CdCrSe$_2$ (11$\bar{2}$0) surface (space group R3m), t$_{film}$ = 6.2 Å by PET-OMat-S (machine-learned potential) -> surface energy γ 0.33 J m⁻²
Mn$_2$PAsS$_6$ (space group Cm) by rev-vdW-DF2 -> cell volume per atom 20.0 A^3/atom
PtSn$_4$ (001) surface (space group Ccce), t$_{film}$ = 12.8 Å by PBEsol -> near-Fermi-level density of states (DOS, window half-width ≈ 0.2 eV) 0.464 states/eV per atom
2H β-gallium(II) selenide by r2SCAN+D3(BJ) -> cell volume per atom 24.6 A^3/atom [lab value: volume = 24.13 Å³/atom (diffraction)]
VWCN (11$\bar{2}$0) surface (space group R3m), t$_{film}$ = 7.5 Å by r2SCAN+rVV10 -> near-Fermi-level density of states (DOS, window half-width ≈ 0.2 eV) 0.582 states/eV per atom
RuCo$_2$ (0001) surface (space group P$\bar{3}$m1), t$_{film}$ = 6.2 Å by PBE -> spin polarization near the Fermi level -24.48 %, maximum site-projected spin moment 1.420 μB
CoNiSi$_4$ (space group R$\bar{3}$m), Al incorporated on the Si sublattice (next to 4 Ni), 12.5% Al doping by r2SCAN -> near-Fermi-level density of states (DOS, window half-width ≈ 0.4 eV) 0.251 states/eV per atom
Mo4S5Se3 (space group Pm), neutral Se-on-S antisite (site 1 of 5), 24-atom cell by vdW-DF-cx -> calculated width of the largest electronic gap close to E$_F$ 0.611 eV, calculated occupied-unoccupied gap 0.611 eV
TaWMo (space group Fmm2), (100) surface, 6.4 Å film by PBEsol -> mean nearest-neighbour distance 2.587 angstrom, film thickness t from the outermost nuclear positions 4.794 angstrom, minimum distance between any two atoms 2.540 angstrom
SnSi$_4$C$_5$ (space group P3m1), N incorporated on the C sublattice (site 4 of 5), 1 in every 15 substituted by PBE (remark: doubtful) -> total spin magnetic moment of the cell 0.125 μB, maximum site-projected spin moment 0.020 μB
WS2, neutral W vacancy in a sheet, 36-atom cell, S-rich by PBEsol -> formation energy E$_f$ 4.34 eV
BaSrRu$_2$O$_6$ (space group Imm2), neutral Ru-site vacancy, 30-atom supercell, referenced to the pure elements by SevenNet-l3i5 (machine-learned potential) -> formation energy E$_f$ 0.99 eV
Cs2MnTe2 (space group C2/c), Ag substituting for Mn, 1 in 6 by r2SCAN -> total spin magnetic moment of the cell 4 μB, maximum site-projected spin moment 4.347 μB
K$_2$Na$_3$Cl$_5$ (100) surface (space group I4/mmm), t$_{film}$ = 8.4 Å by PBE+D3 -> VBM depth below vacuum 6.03 eV
AlCu (space group R$\bar{3}$m), Ag incorporated on the Cu sublattice, 1 in every 16 substituted by PBE -> near-Fermi-level density of states (DOS, window half-width ≈ 0.4 eV) 0.318 states/eV per atom
Hf$_3$ZrTi$_2$N$_6$ (space group P$\bar{1}$), neutral N-site vacancy (next to 3 Hf, 1 Ti and 2 Zr), calculated in a cell of 24 atoms by r2SCAN -> mean outward NN displacement Δr around the defect 0.026 angstrom, maximum change in position of a host atom 0.082 angstrom